Computed values

Within GW (G0W0 from PBE), trigonal ordered CuIn₀.₅Ga₀.₅O₂ in P3̄m1 is found to have a calculated band gap Eg of 1.63 eV. hexagonal ordered W₀.₅Mo₀.₅S₂ in P6̄m2 (+1.2% uniaxial strain parallel to [112̄0]) was studied in r2SCAN+rVV10, where its calculated band gap Eg equals 0.88 eV. Measurements on unstrained W0.5Mo0.5S2 (alloy, P63/mmc) find a band gap of 1.4 eV (photoluminescence at ambient conditions). tetragonal PbHgSeTe in P4/mmm (at 6 GPa) was studied in DFT (PBEsol), where its calculated band gap Eg equals 0.00 eV. Within PBE0, trigonal antimony sesquioxide (Sb₂O₃) in P3̄m1 is found to have a calculated band gap Eg of 1.71 eV. Experimentally, Sb2O3 (phase not stated) has a band gap of 4.2 eV.